When TaAl3 (I4/mmm) is measured, the volume is 15.75 Å³/atom (293 K, diffraction). D022 tantalum trialuminide was studied in PET-OMAD-S (machine-learned potential), where its V/N equals 15.6 Å³/atom.
Within r²SCAN, an As atom occupying a Se lattice site (site 2 of 2) in Pb₇S₄Se₃ [C2/m, no. 12] (1 in 9) is found to have a substitutional energy of 1.86 eV.
A Cd atom occupying an In lattice site (site 2 of 3) in In₃Ga₂Al₃As₈ [P222, no. 16] (1 in 6) was studied in r²SCAN, where its substitutional energy equals 0.94 eV.
Within MACE-MPA-0 (machine-learned potential), a Co atom occupying a Fe lattice site in Zr₃FeN [Cmcm, no. 63] (1 in 6) is found to have a substitutional energy of -0.34 eV.